CHF3 [P6_3], pressurized to 3 GPa by rVV10 → cell volume per atom 10 Å3/atom
Y2ScInN4 [C2/m] by LDA → cell volume per atom 13 Å3/atom
TiSiP [P4/nmm] by r²SCAN → cell volume per atom 15 Å3/atom
Ga2Al2BAs5 [R3m], -2.4% uniaxial strain along [0001] by r²SCAN → cell volume per atom 21 Å3/atom
AgCuF6 [R-3] by SevenNet-l3i5 (machine-learned potential) → cell volume per atom 15 Å3/atom
Nb2MoWSe8 [Pm], under biaxial strain of -1% in the (001) plane by r²SCAN+D3(BJ) → cell volume per atom 21 Å3/atom
Sc2MoS [R-3m] by MACE-MPA-0 (machine-learned potential) → cell volume per atom 19 Å3/atom
In2Ga3P4Sb [Cm], uniaxial strain ∥ [010]: +2.4% by PBEsol → cell volume per atom 24 Å3/atom
Ag2InSbSe4 [Fmm2] by r²SCAN → cell volume per atom 28 Å3/atom
PtSn4-type IrSn4, uniaxial strain ∥ [001]: -2% by PET-OMat-S (machine-learned potential) → cell volume per atom 24 Å3/atom [measured: unstrained IrSn4 (I41/acd): volume 22.66 Å³/atom (diffraction)]
CoNi4Al5 [P3m1], at 2 GPa by SevenNet-0 (machine-learned potential) → cell volume per atom 13 Å3/atom
Hf3S2Se2Te2 [P3m1] by vdW-DF → cell volume per atom 29 Å3/atom
GaAl3BAs5 [R3m], ordering with R3m symmetry, 7% of pairs unlike by PET-MAD-S 1.6+D3(BJ) (machine-learned potential) → cell volume per atom 21 Å3/atom
Mg2Cd3Hg3Se2Te6 [P1] by MACE-MPA-0 (machine-learned potential) → cell volume per atom 35 Å3/atom
In2GaSe2S [P3m1] by r²SCAN+D3(BJ) → cell volume per atom 27 Å3/atom
Hf4Pd2AgAu5 [I4mm], ordering with I4mm symmetry, 10% of pairs unlike by MACE-MPA-0 (machine-learned potential) → cell volume per atom 18 Å3/atom
Rb4KH5 [R-3m] by SevenNet-0 (machine-learned potential) → cell volume per atom 27 Å3/atom
Sc4ZrAg [P4/mmm] by MACE-MPA-0 (machine-learned potential) → cell volume per atom 23 Å3/atom
Sr6TaO8 [Fm-3m] by MS-PBEl → cell volume per atom 18 Å3/atom
TiSnS4 [P2/m] by r²SCAN+rVV10 → cell volume per atom 21 Å3/atom
NbC [P63/mmc] by HISS → cell volume per atom 11 Å3/atom [measured: NbC (Fm-3m): volume 11.16 Å³/atom (diffraction)]
C4H6N4O3S2 [P-1] by rVV10 → cell volume per atom 11 Å3/atom [measured: volume 10.81 Å³/atom (100 K, diffraction)]
NaP3O8 [C2/m] by HSE06 → cell volume per atom 11 Å3/atom
Li2SOH2 [P1], ordering with P1 symmetry, 58% of pairs unlike by r²SCAN → cell volume per atom 11 Å3/atom
SrLa2Nb2O9 [I4/mmm] by PBEsol → cell volume per atom 14 Å3/atom
InAlCl6 [C2], uniaxial strain ∥ [100]: +1.5% by PET-MAD-S 1.6+D3(BJ) (machine-learned potential) → cell volume per atom 24 Å3/atom
Y4IrTe3 [Cmmm], Imma site ordering by PET-OMAD-S (machine-learned potential) → cell volume per atom 27 Å3/atom
Bi2Se [P-3m1] by vdW-DF3-opt1 → cell volume per atom 31 Å3/atom
NaSn2As2 [R-3m], uniaxial strain ∥ [1-100]: -1.5% by PBEsol → cell volume per atom 25 Å3/atom [measured: unstrained NaSn2As2 (R-3m): volume 25.55 Å³/atom (diffraction)]
BaCdBiH [P4/nmm] by PBEsol → cell volume per atom 25 Å3/atom
Cr2ZnN [P6_3/mmc] by HSE06 → cell volume per atom 11 Å3/atom
Pb2ZnHgTe4 [P2/m] by r²SCAN → cell volume per atom 30 Å3/atom